In experiments on Tl4V2O7 (phase not stated), the density is 8.21 g/cm³ (292 K). Within r2SCAN+rVV10, hexagonal Tl4V2O7 in #186 is found to have a density of 6.15 g/cm³ and a cohesion energy of 4.82 eV/atom.
TlSe in R-3m was studied in r2SCAN with spin-orbit coupling, where its band gap calculated with r2SCAN including spin-orbit coupling equals 0.12 eV and its r2SCAN topological gap equals 0.12 eV.
Within PBEsol, orthorhombic Pa2Ir3Al9 in #63 is found to have a volume per atom of 17 Å³ per atom.
tetragonal EuTe2 in #129 was studied in r2SCAN+rVV10 (remark: the magnetic order is undecided), where its magnetic moment equals 2.2 μ_B/atom.
monoclinic GaAlW2O8 in #8 was studied in r2SCAN, where its optical permittivity ε_opt equals 5.60, its lowest Γ-point optical vibrational wavenumber equals 132 cm⁻¹, its maximum zone-center phonon frequency with LO-TO splitting equals 883 cm⁻¹, its lowest polar phonon frequency equals 132 cm⁻¹ and its static birefringence equals 3.09.
Within an independent-particle absorption spectrum (r2SCAN, shifted to HSE06's gap), monoclinic RbSbO2 in #15 is found to have a Δn at 589 nm of 0.179, a refractive index n (λ = 589 nm) of 1.93 and a calculated blueshift of the optical absorption onset from the electronic band gap of 0.24 eV.
In the lab, Sr2MgWO6 (I4/m) shows an optical gap of 3.6 eV (at room temperature, from the onset of optical absorption). Within HSE06, tetragonal Sr2MgWO6 is found to have a calculated minimum direct energy gap of 4.50 eV.
trigonal Ba(BF4)F in #143 was studied in r2SCAN+rVV10, where its magnetic moment equals 0.0 μ_B/atom.
ThReN3 in R-3c was studied in r2SCAN+rVV10, where its magnetic moment equals 0.0 μ_B/atom.
Within r2SCAN+rVV10, triclinic TeSe in #1 is found to have a magnetic moment of 0.0 μ_B/atom.
Ba3La2Ge3 in P63/mcm was studied in PBE, where its formation energy equals -0.5 eV/atom.
Within HSE06, rhombohedral Cs2Ba(TeO3)2 in #166 is found to have a calculated minimum direct energy gap of 4.80 eV.